Calculated properties

Calculations on Ca2PdScO6 in P21/c with DFT-r2SCAN yield an average Ca Bader charge of 1.60 e, an average Pd Bader charge of 1.64 e, an average Sc Bader charge of 2.07 e and an average O Bader charge of -1.15 e.
Calculations on tantalum pentafluoride in P21/c with r²SCAN+rVV10 yield a tantalum 5d occupation number per atom of 2.0, a band center ε_5d − E_VBM of occupied Ta states of -3.00 eV, a fluorine 2p occupation number per atom of 5.5 and a band center ε_2p − E_VBM of occupied F states of -1.61 eV.
With DFT-r2SCAN, we obtain for Sc3Rh2Ir in P-3m1 a scandium 3d occupation number per atom of 1.8, a normalized first moment of the occupied Sc 3d projected density of states about E_F of -2.81 eV, a rhodium 4d occupation number per atom of 8.4, a normalized first moment of the occupied Rh 4d projected density of states about E_F of -2.91 eV, an iridium 5d occupation number per atom of 8.1 and a normalized first moment of the occupied Ir 5d projected density of states about E_F of -3.10 eV.
Calculations on NaScVF6 in P42nm with r²SCAN+U yield a ΔH_f of -3.58 eV/atom.
Calculations on C6H8Be2F6N4 in C2/c with r²SCAN+rVV10 yield a V/N of 8.8 Å³ per atom. Measurements on it find a volume of 9.22 Å³/atom (223 K, diffraction).
With DFT-r2SCAN, we obtain for V6GeSb in Pm-3 a shortest V–V distance of 2.32 Å, a nearest-neighbour V–Ge distance of 2.68 Å and a nearest-neighbour V–Sb distance of 2.72 Å.
With r²SCAN shifted to the HSE06 gap, we obtain for Li6US6 in R-3m a long-wavelength refractive index of 2.16, an optical dielectric constant of 4.66, a refractive index n (λ = 589 nm) of 2.36, a birefringence in the long-wavelength limit of 0.021, a birefringence value (Δn) at λ = 589 nm of 0.023 and a direct optical absorption onset E_onset at 1 μm⁻¹ of 2.47 eV.
Calculations on Mg4In5Sn2 in P2/m with DFT-r2SCAN yield a tin 5p occupation number per atom of 3.1 and a normalized first moment of the occupied Sn 5p projected density of states about E_F of -2.90 eV.
With r²SCAN shifted to the HSE06 gap, we obtain for Ca3Zr2SnN6 in C2/m a computed E_onset − E_g of 0.66 eV, a direct optical absorption onset E_onset at 10 μm⁻¹ of 2.99 eV, a direct-transition absorption coefficient α(589 nm) of 0.00 per μm and a η_max of an ideal 0.5 μm thick solar cell (direct transitions only) of 6.3 %.
With r²SCAN+rVV10, we obtain for RaSrCl4 in P4/mmm a DOS effective mass m_d* of the conduction band of 0.48 m₀, a conduction-band effective DOS at room temperature of 8.2e+18 cm⁻³, a splitting between the lowest and second-lowest conduction bands of 0.75 eV, a hole effective mass m_h* of 1.8 m₀, a m*_DOS,h of 4.5 m₀ and a VB effective density of states at room temperature of 2.4e+20 cm⁻³.
With r²SCAN+U shifted to the HSE06 gap, we obtain for MnSe2O5 in C2/c a direct optical absorption onset E_onset at 1 μm⁻¹ of 3.77 eV, a computed E_onset − E_g of 0.06 eV, a direct optical absorption onset E_onset at 10 μm⁻¹ of 4.95 eV, a direct-transition absorption coefficient α(589 nm) of 0.00 per μm and a η_max of an ideal 0.5 μm thick solar cell (direct transitions only) of 0.3 %.
With DFT-r2SCAN, we obtain for CoBe12 in I4/mmm a ΔH_f of -0.01 eV/atom.